DFT results

r2SCAN run on VP4 (C2/c, monoclinic) finished: computed direct gap Eg^dir = 0.54 eV
r2SCAN run on ScAgS2 (R-3m, rhombohedral) finished: crystal density = 4.63 g/cm3, cohesive energy (E_coh) = 4.60 eV/atom
r2SCAN run on Pt5Y (P6_3mc, hexagonal) (remark: the magnetic order is undecided) finished: net magnetization = 0.1 μB per atom
r2SCAN run on W2AlKO8 (P-3m1, trigonal) finished: crystal density = 4.96 g/cm3, formation energy ΔEcp relative to the most competing phases = 11 meV atom⁻¹, cohesive energy (E_coh) = 6.15 eV/atom
r2SCAN+U run on NiTlF6 (P-1, triclinic) finished: computed direct gap Eg^dir = 1.44 eV
r2SCAN run on Al5Fe11O24 (P1, triclinic) finished: crystal density = 4.63 g/cm3, formation energy ΔEcp relative to the most competing phases = 52 meV atom⁻¹, cohesive energy (E_coh) = 5.58 eV/atom
r2SCAN+D4 run on C3S2Cl4 (P-1, triclinic) finished: net magnetization = 0.0 μB per atom
r2SCAN+rVV10 run on ZnInGaO4 (R3m) finished: computed bandgap = 1.7 eV; vs experimental value: ZnInGaO4 (R-3m): band gap = 3.5 eV (single crystal)
HSE06 run on Sr2CdZrO5 (Ima2) finished: computed bandgap = 3.8 eV
PBE run on MnRbCs2Cl5 (I4/mcm, tetragonal) finished: maximum magnetic moment on an individual atom = 4.12 μB, μ_0M_s = 0.00 T, lowest energy among non-FM spin configurations, referenced to FM = 0.0 meV per magnetic atom
r2SCAN run on Mg2P2O7·3H2O (P1, triclinic) finished: ΔEf = -2.0 eV/atom
HSE06 run on MnNa2Ge2Se6 (I4/mcm, tetragonal) finished: computed bandgap = 2.3 eV; vs experimental value: optical gap = 1.93 eV (an indirect gap, at an unstated temperature, by UV-vis-NIR spectroscopy)